Calculated properties

With DFT-PBEsol, we obtain for hexagonal MgB2 a volume of 9 Å³/atom. Measurements on it find a volume of 9.68 Å³/atom (diffraction). Calculations on ramsdellite TiO2 (Pnma) with DFT-PBEsol yield a volume of 11 Å³/atom. In experiments on it, the volume is 11.43 Å³/atom (diffraction). Calculations on Ba1 Ni3 (R-3m) with DFT-PBEsol yield a volume of 19 Å³/atom. With DFT-r2SCAN, we obtain for Ba2 O6 Pb1 Sn1 (P4/mmm) (1 + 1 superlattice) a volume of 15 Å³/atom. With DFT-r2SCAN, we obtain for HfSc2Cu (P4/mmm) a volume of 20 Å³/atom. Calculations on S1 Se1 Zn2 (P4/nmm) (2 + 2 superlattice) with DFT-PBEsol yield a volume of 17 Å³/atom. Calculations on Co1 Ge2 Pd1 Pt6 Si2 (Pm) (1 + 1 superlattice) with DFT-HSE06 yield a volume of 15 Å³/atom. Calculations on B1 C1 Sc4 (P-4m2) (2 + 2 superlattice) with DFT-PBEsol yield a volume of 18 Å³/atom. With SevenNet-0 (machine-learned potential), we obtain for K1 O1 (Cmce) a volume of 20 Å³/atom. Experiment gives it a volume of 19.10 Å³/atom (diffraction). Calculations on Sr3Ca3Zn2 (Pmmm) (1 + 1 superlattice) with SevenNet-l3i5 (machine-learned potential) yield a volume of 39 Å³/atom. Calculations on MoAu3 (I4/mmm) with DFT-PBEsol yield a volume of 17 Å³/atom. With SevenNet-0 (machine-learned potential), we obtain for Co2 Ir1 Mo1 (Ama2) a volume of 13 Å³/atom. Calculations on As2 Ir2 La1 Y1 (Imm2) (1 + 1 superlattice) with DFT-PBEsol yield a volume of 21 Å³/atom. With MS0, we obtain for Al2 Mg2 Si1 (P2/m) a volume of 18 Å³/atom. With SevenNet-l3i5 (machine-learned potential), we obtain for Ni8N (Fm-3m) a volume of 10 Å³/atom. With DFT-PBEsol, we obtain for Sc4Co3Ga (P4/mmm) a volume of 16 Å³/atom. Calculations on Ge1 Hf2 (I4/mcm) with DFT-PBEsol yield a volume of 19 Å³/atom. Calculations on Al2 Ni1 Pt2 Ti1 (Amm2) with DFT-PBEsol yield a volume of 14 Å³/atom. With PET-OMAD-S (machine-learned potential), we obtain for orthorhombic Cu2GeSe3 a volume of 21 Å³/atom. As measured, Cu2GeSe3 (Cc) has a volume of 21.48 Å³/atom (293 K, diffraction). Calculations on Ge1 Si1 Y1 (P2/c) (2 + 2 superlattice) with DFT-HSE06 yield a volume of 20 Å³/atom. With SOGGA, we obtain for AgIn3SbAsSe2 (Pm) (2 + 2 superlattice) a volume of 29 Å³/atom. With DFT-PBEsol, we obtain for Ag1 Au1 Li4 Sb2 (P-4m2) (1 + 1 superlattice) a volume of 17 Å³/atom. Calculations on B1 Cr1 Mo1 (P4/nbm) (2 + 2 superlattice) with MACE-MPA-0 (machine-learned potential) yield a volume of 11 Å³/atom. With DFT (LDA), we obtain for Hf1 O4 Zr1 (I41/a) a volume of 11 Å³/atom.